DFT (PBEsol) gives AgCuPdSn (Pmm2) (on the lattice of AgCuNiSn) a density of states within about 0.2 eV of the Fermi level of 0.302 states/eV per atom. SevenNet-l3i5 (machine-learned potential) predicts that Sb2O5 (I4/mmm) has a volume of 19.0 Å³/atom. Experiment gives Sb2O5 (C2/c) a volume of 11.37 Å³/atom (diffraction). DFT (PBEsol) predicts that 3C-SiC has a formation energy of -0.27 eV/atom. In experiments on it, the formation enthalpy is -65.3 kJ/mol (cubic, beta, 298.15 K). PBE0@PBE gives YSi2TaO8 (I-4m2) a calculated band gap of 6.21 eV. rSCAN predicts that Mo1 N6 Nb5 (P-6m2, no. 187) (+1.6% (0001) biaxial strain) has a density of states within about 0.4 eV of the Fermi level of 0.172 states/eV per atom, an energy relative to the unstrained cell of 12.48 meV/atom and a mean in-plane stress, positive in tension of 11.22 GPa. DFT (PBEsol) gives AuAgSn8 (C222) (-0.75% biaxial strain in the (001) plane) a volume of 24.8 Å³/atom. DFT (PBEsol) gives cubic SrTiO3 (Pm-3m, no. 221) (starting symmetry: Pmmm) (remark: without LO-TO splitting) a highest zone-center phonon of 533 cm-1. In the lab, it shows a highest zone-centre phonon of 546.1 cm⁻¹ (cubic perovskite, single crystal, 300 K, FTIR reflectivity). PW91 predicts that PbHg5Se6 (P3m1) (remark: doubtful: it includes the strain energy of another functional's geometry) has a formation energy of -0.25 eV/atom. PET-OMAD-S (machine-learned potential) gives C2 Ti1 Zr1 (P-6m2, no. 187) an elastic constant C44 of 188.8 GPa, a Poisson's ratio (Hill average) of 0.217, a longitudinal speed of sound in a polycrystal of 8.386 km/s, a transverse speed of sound in a polycrystal of 5.044 km/s and an elastic Debye temperature of 741.0 K. r2SCAN meta-GGA gives Cd4 Hg1 Te5 (Imm2, no. 44) (+0.5% [100] uniaxial strain) a longest distance from Cd to its first shell of neighbours of 2.843 Å and a mean transverse strain of -0.168 %. r2SCAN meta-GGA gives Ag1 Cu1 (P3m1, no. 156) (-2.25% (11-20) biaxial strain) a volume of 14.4 Å³/atom. DFT (PBEsol) gives CuPt-ordered In2AsSb (R3m) a lattice constant a of 4.460 Å, a lattice constant c of 21.88 Å, a density of 5.633 g/cm³ and a mean distance to the nearest neighbour of 2.686 Å. MACE-MPA-0 (machine-learned potential) predicts that MgCd2ZnO4 (P3m1) (-0.5% biaxial strain in the (11-20) plane) has a volume of 14.5 Å³/atom. DFT (PBEsol) gives a 2D sheet of Re3 Se5 Te1 (remark: doubtful) a work function of 3.90 eV. DFT (PBE) gives Ge1 Hf1 O4 (I4_1md, no. 109) a volume of 11.4 Å³/atom. Experiment gives Ge1 Hf1 O4 (I41/a) a volume of 10.34 Å³/atom (diffraction). GW (G0W0@PBE) gives α-quartz SiO2 (P3_221, no. 154) a calculated band gap of 8.70 eV. Experimentally, SiO2 (P3221) has a band gap of 9.0 eV (quartz, approximate). PET-MAD-S 1.6 (machine-learned potential) gives Hf1 N3 Nb1 Zr1 (I4mm, no. 107) an elastic constant C44 of 69.28 GPa, a Poisson's ratio (Hill average) of 0.281, a longitudinal speed of sound in a polycrystal of 6.260 km/s, a transverse speed of sound in a polycrystal of 3.454 km/s and an elastic Debye temperature of 506.4 K. MACE-MPA-0 (machine-learned potential) predicts that Mo1 N2 Ta1 (P6_3/mmc, no. 194) has a volume of 10.4 Å³/atom. GFN1-xTB (tight binding) gives Ga3AlP3As (Cm) (+1.5% biaxial strain in the (001) plane) a volume of 22.8 Å³/atom. PET-OMat-S (machine-learned potential) gives a 2D sheet of Nb1 S1 Se1 a mean in-plane Young's modulus of the sheet of 62.65 N/m. SevenNet-0 (machine-learned potential) gives In2PSb (P3m1) (-3.6% biaxial strain in the (10-10) plane) an energy relative to the unstrained cell of 14.00 meV/atom and a mean in-plane stress, positive in tension of -2.036 GPa. HSE06 hybrid DFT gives kalininite (ZnCr2S4) a calculated band gap of 1.67 eV. DFT-LDA predicts that Mo1 S1 Te1 (R3m, no. 160) (+3% (0001) biaxial strain) has an energy relative to the unstrained cell of 24.05 meV/atom and a mean in-plane stress, positive in tension of 6.043 GPa. AM05 predicts that Ag (Fm-3m) has a volume of 16.6 Å³/atom. Experimentally, Ag (Fm-3m) has a volume of 16.87 Å³/atom (diffraction).